{"compound": "rock-salt LuS", "space_group": "Fm-3m", "method": "DFT-PBE", "a [Å]": 5.378, "ρ [g/cm^3]": 8.842, "average nearest-neighbor distance [Å]": 2.689, "lab value": "a = 5.356 Å (diffraction)"}
{"compound": "TiNiSi4", "space_group": "P4/mmm", "method": "MACE-MPA-0 (machine-learned potential)", "remark": "without LO-TO splitting", "highest optical phonon frequency at Γ [1/cm]": 344}
{"compound": "trigonal PbSiC₂", "space_group": "P3m1", "method": "PBE0", "calculated energy band gap [eV]": 2.29}
{"compound": "CdPO3", "space_group": "R3", "method": "DFT-PBE", "electron effective mass m* [m₀]": 1.44}
{"compound": "LiAgMn2O4", "space_group": "P2/m", "system": "spins alternating (100) planes", "method": "DFT-PBE", "net spin moment [μB/atom]": 0.00}
{"compound": "6H-ZnS", "space_group": "P6₃mc", "method": "DFT-PBE", "orientationally averaged effective hole mass (harmonic average) [m₀]": 0.398, "lab value": "ZnS (phase not stated): hole mass 0.58 m_e"}
{"compound": "CdTeMoO₆", "system": "ultrathin sheet, +3% uniaxial strain in its plane, at right angles to a shortest lattice vector, other dimensions held", "method": "DFT (LDA)", "electron affinity [eV]": 5.11}
{"compound": "hexagonal WHfSe₂Te₂", "space_group": "P6̄m2", "system": "-1% uniaxial strain along [11-20]", "method": "r2SCAN+D3(BJ)", "calculated energy band gap [eV]": 0.00}
{"compound": "cubic NaAsF₆", "space_group": "Fm3̄m", "system": "on the lattice of NaPF6", "method": "DFT-PBE", "remark": "doubtful", "orientationally averaged effective hole mass (harmonic average) [m₀]": 4.975}
{"compound": "β-WP₂", "system": "+2.4% biaxial strain in the (001) plane", "method": "DFT-PBE", "mean atomic volume [Å^3/atom]": 15.4, "lab value": "unstrained WP2 (Cmc21): volume 14.64 Å³/atom (diffraction)"}
{"compound": "trigonal ZnSiPAs", "space_group": "P3m1", "method": "HSEsol", "calculated smallest valence-to-conduction band gap at the same k-point [eV]": 0.313}
{"compound": "monoclinic TiW₃", "space_group": "P2/m", "method": "DFT (LDA)", "mean atomic volume [Å^3/atom]": 15.2}
{"compound": "tetragonal ScGaAl₂N₄", "space_group": "P4̄2m", "method": "PET-OMAD-S+D3(BJ) (machine-learned potential)", "polycrystalline shear modulus in the Voigt-Reuss-Hill approximation [GPa]": 74.03, "E_Hill [GPa]": 195.7, "elastic tensor component C11 [GPa]": 244.8, "elastic tensor component C12 [GPa]": 148.2, "elastic tensor component C13 [GPa]": 152.8, "elastic tensor component C33 [GPa]": 249.7}
{"compound": "trigonal CoZr₃Ni₂Si₃", "space_group": "P3m1", "method": "PET-MAD-S 1.6 (machine-learned potential)", "mean atomic volume [Å^3/atom]": 16.6}
{"compound": "monoclinic Se₂S", "space_group": "C2", "system": "-3% biaxial strain in the (001) plane, other dimensions held", "method": "PBE+D3(BJ)", "E_strain [meV per atom]": 5.778, "mean in-plane stress (negative in compression) [GPa]": -1.346}
{"compound": "hexagonal Ta₂NbV₃N₆", "space_group": "P6̄", "system": "+3% biaxial strain in the (0001) plane", "method": "MACE-MPA-0 (machine-learned potential)", "mean atomic volume [Å^3/atom]": 10.9}